DFT results

Formula & Space group & System & Theory & Remark & Result & experimental value \\
\hline
trigonal Ca1 O3 Sr2 & P-3m1, #164 & nitrogen replacing oxygen (N_O) (next to 3 Ca and 3 Sr), under -2.4% of biaxial strain in the (0001) plane ({111} on the underlying cubic axes), 1 in 12 & r2SCAN & - & computed width of the largest electronic gap close to E_F 2.566 eV; computed occupied-unoccupied gap 0.000 eV & - \\
BaSr4O5 & Immm & neutral O vacancy (site 3 of 3), 30-atom cell & LDA & - & computed width of the largest electronic gap close to E_F 2.023 eV; computed occupied-unoccupied gap 0.000 eV & - \\
α-trisilicon tetranitride & - & gallium replacing silicon (Ga_Si) (site 1 of 2), 1 in 12 & PW91 & - & computed width of the largest electronic gap close to E_F 4.750 eV; computed occupied-unoccupied gap 0.000 eV & undoped Si3N4 (P31c): optical gap = 5.6 eV (powder, diffuse reflectance edge) \\
monoclinic trisilver tetroxide (Ag3O4) & P21/c, #14 & neutral oxygen self-interstitial (O_i), 28-atom cell & PBEsol & - & maximum host-atom displacement 0.894 Å & - \\
orthorhombic Hf1 N1 Sc1 Zr2 & Cmc21, #36 & - & PBE & - & ΔH_f -0.80 eV per atom & - \\
titanium(III) nitride (TiN) & - & (110)-oriented surface, 10.5 Å film & PBE & - & electronic density of states near the Fermi level (within about 0.2 eV) 0.476 states/eV per atom & - \\
zuktamrurite (iron diphosphide) & - & neutral phosphorus on the iron site (P_Fe), 24-atom cell & r2SCAN & - & total magnetization of the cell 1.05 μB; maximum local spin moment 0.657 μB & - \\
monoclinic Al2 Ga1 N3 & Cm, #8 & neutral nitrogen vacancy (V_N) (site 5 of 6), 36-atom cell & PBE & doubtful: the moment doesn't fit the electron count, so bands are partly filled on this k-mesh & total magnetization of the cell 0.697 μB; maximum local spin moment 0.073 μB & - \\
Ge4 S1 Se3 & - & antimony replacing sulfur (Sb_S) in a sheet, 1 in 4 & PBE & - & electron work function 4.62 eV & - \\
HfSnO4 & Cmmm & (010) surface, 10.2 Å film & PBEsol & - & avg. NN distance r_NN 2.022 Å; vertical distance between the film's topmost and bottommost nuclei 9.512 Å; shortest interatomic distance d_min 1.980 Å & - \\
tetragonal Br1 I1 K1 Rb1(110) surface & P4/mmm, #123 & 3.5 Å film & PET-OMat-S (machine-learned potential) & - & surface energy 0.11 J/m^2 & - \\
Ir1 O4 Ti1 & - & slab cut parallel to the (100) plane, about 10 Å thick ({110} on the underlying tetragonal axes), with S for the outermost O & PBEsol & - & computed electronic band gap 0.00 eV & - \\
monoclinic Ti1 Zr1 & C2/m, #12 & - & PBE & - & mean Zr–neighbor distance (12 nearest neighbors) 3.078 Å; mean Ti–neighbor distance (12 nearest neighbors) 3.061 Å & - \\
galena (PbS) & Fm-3m & (110) surface, 6.3 Å film & HSE06 & - & computed electronic band gap 0.00 eV & bulk PbS (Fm-3m): band gap = 0.41 eV (powder, diffuse reflectance) \\
hexagonal tungsten(IV) sulfide (WS2) & P63/mmc, #194 & two-dimensional structure, 1 layer & rVV10 & - & electron affinity (EA) 4.06 eV & WS2 (R3m): electron affinity = 3.62 eV (film, 1 layer, inverse photoemission with UPS) \\
cubic Co1 Nb1 Pb1(110) surface & F-43m, #216 & 4.2 Å film & PBE & - & electron work function 3.90 eV & - \\